crystal  symmetry  system  theory  remark  net magnetization [μB/atom]  lab value
CrHfAs₂  P3̄m1, No. 164  -  DFT-HSE06  -  0.0  -
TiPt2Se4Te2  P-3m1  +2% uniaxial strain along [11-20], other dimensions held  v2-sregTM  -  0.0  -
MnFePtGa  F4̄3m, No. 216  using the MnFeNiGa cell parameters  BLYP  -  1.0  -
TiCo2Ge  Fm-3m  +1% biaxial strain in the (110) plane  mTASK  doubtful  0.5  unstrained TiCo2Ge (L2_1 Heusler, Fm-3m): saturation moment per atom 0.485 μB (5 K, SQUID magnetometry)
L12-ordered Ni₃Co  -  -  PBEsol+SOC  -  0.9  Ni3Co (Fm-3m): saturation moment per atom 0.9 μB (extrapolated to 0 K and infinite field, magnetic induction)
Cu2Sb-type MnAlGe  P4/nmm  at 20 GPa  HSEsol  -  0.8  MnAlGe (Cu2Sb type, P4/nmm) at ambient pressure: saturation moment per atom 0.567 μB (spontaneous moment)
CdMnSn  P4/nmm  -  rVV10  not the ground state  0.0  -
D03 Fe₃Al  -  -  DFT-PBEsol  -  1.4  saturation moment per atom 1.3 μB
TiAu₂  I4/mmm, No. 139  -  DFT-r2SCAN  -  0.2  -
M'-GdTaO₄  -  (001)-plane biaxial strain: -2%  DFT-r2SCAN  -  1.2  unstrained GdTaO4 (C2/c): saturation moment per atom 1.147 μB (powder, saturating magnetisation at 2 K and 9 T)
Co3N  P6322  -  DFT-HSE06  -  1.5  -
RuCu3Ni2  P3m1  -  vdW-DF-cx  -  0.2  -
Ge2MnSe4  R-3m  at 1 GPa  r2SCAN+rVV10  -  0.5  -
PbRuTeO₆  P312, No. 149  under biaxial strain of +2% in the (0001) plane, other dimensions fixed  DFT-HSE06  -  0.2  -
Eu₂Cu₂SiGe  P6̄m2, No. 187  using the Ca₂Cu₂SiGe cell parameters  PBEsol+SOC  -  2.2  -
Heusler NbCo2Al  Fm-3m  +3% shear strain between [001] and [110]  DFT-PBEsol  -  0.5  unstrained NbCo2Al (Fm-3m): saturation moment per atom 0.338 μB (at 4.2 or 5 K)